First-principles data

According to r2SCAN, antiperovskite CNd₃Tl has a volume of 26.9 Å³ per atom.
According to r²SCAN+rVV10, BiClF₂ (#63) has a volume of 17.0 Å³ per atom.
At the r2SCAN level, Ag₂FeGeSe₄ (#31) shows a volume of 24.8 Å³ per atom.
In the lab, Sr3As4 (Fdd2) shows a volume of 28.30 Å³/atom (diffraction). According to r²SCAN+rVV10, Sr3As4 (Fdd2) has a volume of 28.3 Å³ per atom.